Computed values

Compound & Symmetry & Case & measured & Method & Remark & Result \\
\hline
InGaO3 & P63/mmc & +0.8% biaxial strain in the (0001) plane & - & DFT (PBE) & - & electron effective mass m* 0.17 m_e \\
AsB$_{3}$O$_{6}$ & C2 & +2% uniaxial strain along [001] & - & DFT (LDA) & - & computed lowest direct band-gap energy E$_{dir}$ 4.901 eV \\
LiOsO$_{3}$ & R$\bar{3}$c & +1.5% biaxial strain in the (0001) plane, other dimensions held & - & PET-OMAD-S (machine-learned potential) & - & energy relative to the unstrained structure 5.390 meV atom⁻¹; mean in-plane stress σ$_{∥}$ (positive = tensile) 5.680 GPa \\
GdNiP & P63/mmc & - & - & PBE+U & - & volume 17.4 Å3/atom \\
AlBN$_{2}$ & Pmc2$_{1}$ & +2% uniaxial strain along [100] & - & DFT (PBEsol) & - & maximum distance from Al to its first-shell neighbors 1.892 Å; mean lateral strain ε$_{lat}$ -0.327 % \\
Mg$_{5}$ZnO$_{6}$ & C2/m & -2% biaxial strain in the (001) plane & - & DFT (PBE) & - & lattice parameter a 12.87 Å; b 2.957 Å; c lattice constant 6.082 Å; mass density 4.168 g cm⁻³; average nearest-neighbour interatomic distance 2.086 Å; smallest first-neighbour distance of magnesium 2.080 Å \\
AgAlC$_{2}$O$_{6}$ & R$\bar{3}$ & - & - & MACE-MPA-0 (machine-learned potential) & - & volume 10.8 Å3/atom \\
BeZnSe$_{2}$ & P3m1 & +4.5% shear strain between [1-100] and [0001] & - & DFT (PBEsol) & - & computed lowest direct band-gap energy E$_{dir}$ 2.153 eV \\
ordered MnSe$_{0.5}$Te$_{0.5}$ & P$\bar{4}$m2 & - & - & DFT (LDA) & not the ground state & net spin moment 2.41 μB per atom \\
BeSiCO & Pm & - & - & PBE+D3 & doubtful: it includes the strain energy of another functional's geometry & energy per atom referenced to the I212121 atomic arrangement 111.9 meV atom⁻¹ \\
In$_{2}$AlAs$_{3}$ & I$\bar{4}$m2 & -2.4% biaxial strain in the (110) plane & - & HSE06@PBE & - & computed lowest direct band-gap energy E$_{dir}$ 0.757 eV \\
InGa3Se4 & P3m1 & -1.5% biaxial strain in the (0001) plane & - & PBE+D3(BJ) & - & lattice parameter a 3.775 Å; c lattice constant 16.21 Å; mass density 5.311 g cm⁻³; average nearest-neighbour interatomic distance 2.502 Å; smallest first-neighbour distance of gallium 2.444 Å; maximum distance from Ga to its first-shell neighbors 2.616 Å \\
ordered Si$_{0.5}$Ge$_{0.5}$ & P6$_{3}$/mmc & - & - & DFT (r2SCAN) & - & electronic DOS in a window of about ±0.2 eV centered on the Fermi energy 0.341 states/eV per atom; total-energy difference E − E_R$\bar{3}$m 459.1 meV atom⁻¹ \\
SnPbSTe & R3m & at 3 GPa & - & HSE06@PBE & doubtful: the gap is so narrow that the bands may be crossed or inverted & computed lowest direct band-gap energy E$_{dir}$ 0.057 eV \\
LiAg$_{2}$Cd & Fm$\bar{3}$m & - & - & vdW-DF-cx & - & electronic DOS in a window of about ±0.2 eV centered on the Fermi energy 0.291 states/eV per atom; average v$_{F}$ 12.11 10⁵ m/s \\
RbLaAsCl & R3m & -1% biaxial strain in the (0001) plane & - & SevenNet-0 (machine-learned potential) & - & energy relative to the unstrained structure 1.448 meV atom⁻¹; mean in-plane stress σ$_{∥}$ (positive = tensile) -0.679 GPa \\
Cr$_{3}$InN$_{4}$ & Pm$\bar{3}$m & - & - & DFT (LDA) & not the ground state & highest spin magnetic moment among all atomic sites 2.389 μ_B \\
YAlO3 & R32 & - & - & DFT (r2SCAN) & - & shear modulus (VRH average) 81.25 GPa; polycrystalline Young's modulus (Hill) 213.0 GPa; C$_{11}$ 333.6 GPa; C$_{12}$ 160.0 GPa; C$_{13}$ 124.2 GPa \\
SnO & Pmn2$_{1}$ & - & SnO (P4/nmm): smallest direct gap 2.27 eV & SCAN & - & computed lowest direct band-gap energy E$_{dir}$ 2.310 eV \\
RuCo & P3m1 & -1% biaxial strain in the (0001) plane & - & DFT (r2SCAN) & - & net spin moment 0.82 μB per atom \\
In2GaAlAs4 & Pmm2 & +3.6% biaxial strain in the (010) plane, other dimensions held & - & CHGNet 0.3.0 (machine-learned potential) & - & energy relative to the unstrained structure 19.47 meV atom⁻¹; mean in-plane stress σ$_{∥}$ (positive = tensile) 3.000 GPa \\
Cu3Au-type PtNi$_{3}$ & - & at 8 GPa & - & MEAM (force field) & - & lowest Γ-point phonon frequency excluding acoustic modes (imaginary reported as negative) 171.0 cm^-1 \\
hcp La & P6$_{3}$/mmc & - & - & DFT (PBE) & without LO-TO splitting & ω$_{max}$(Γ) 70 cm^-1 \\
Pb$_{2}$TiSnO$_{6}$ & P4/mmm & on the lattice of Ca2TiSnO6 & - & mBJ & doubtful & electron effective mass m* 0.89 m_e \\
MnCoNi & P3m1 & - & - & DFT (LDA) & - & net spin moment 1.15 μB per atom \\
wurtzite GaSb & - & +1% biaxial strain in the (10-10) plane & unstrained GaSb (zinc blende, F-43m): highest zone-centre phonon 225.6 cm⁻¹ (Raman scattering) & DFT (PBEsol) & without LO-TO splitting & ω$_{max}$(Γ) 218 cm^-1 \\
Ru$_{2}$Mo & P$\bar{3}$m1 & - & - & optB88-vdW & - & computed E$_{gap}$ 0.00 eV \\
LaYAl$_{2}$O$_{6}$ & R32 & +1.2% uniaxial strain along [11-20] & - & DFT (r2SCAN) & doubtful: the cells may differ in a second way, such as a distortion that only some of them made, so their differences needn't come from the stated change & directional harmonic mean hole mass ⟨1/m$_{h}$*⟩⁻¹ 1.078 m_e; energy relative to the unstrained structure 0.871 meV atom⁻¹ \\
Zr2CN & P4/mmm & -1.5% uniaxial strain along [001] & - & DFT (LDA) & - & lowest Γ-point phonon frequency excluding acoustic modes (imaginary reported as negative) 224.4 cm^-1 \\
TaNb$_{2}$C$_{3}$ & P$\bar{3}$m1 & - & - & PET-OMAD-S (machine-learned potential) & - & bulk elastic modulus 282 GPa \\
Ba2YMn3O7 & Pmmm & - & - & DFT (r2SCAN) & - & highest spin magnetic moment among all atomic sites 4.180 μ_B \\
Fe2NiSi & F-43m & at 15 GPa & - & PET-OMat-S (machine-learned potential) & - & volume 10.4 Å3/atom \\